DFT results

| Crystal | Symmetry | System | Functional | Remark | Result | experimental value |
|---|---|---|---|---|---|---|
| Ti2Si3C5 | P3m1 | - | DFT-PBE | - | atomic volume 11.6 Å³ per atom | - |
| Ga2TeSe | R-3m | - | SCAN | - | calculated energy band gap 0.00 eV | GaTe0.5Se0.5 (alloy, monoclinic, C2/m): band gap 1.8 eV (nanostructure, photoluminescence) |
| PbSiGe2 | P-4m2, tetragonal | - | DFT-PBEsol | doubtful: it includes the strain energy of another functional's geometry | formation energy 0.22 eV/atom | - |
| PdNi | Fd-3m, cubic | - | DFT-PBEsol | - | electronic density of states near the Fermi level (within about 0.4 eV) 1.482 states/eV per atom; spin polarization P close to the Fermi level -59.94 %; largest on-site spin moment 0.809 μ_B; configurational energy (R-3m ordering taken as zero) 8.616 meV atom⁻¹ | - |
| Ag4CuNiSn2 | Pm, monoclinic | - | DFT-PBE | - | formation energy 0.04 eV/atom | - |
| AsI3 | R-3 | +1.6% uniaxial strain along [1-100] | rev-vdW-DF2 | - | me* 0.48 m_e | - |
| Ta3W2Pt5 | P4/mmm, tetragonal | (001) biaxial strain, ε = -1.5% | PBE+rVV10L | - | atomic volume 15.7 Å³ per atom | - |
| InGaSb2 | P3m1, trigonal | - | DFT-PBE | - | atomic volume 33.3 Å³ per atom | - |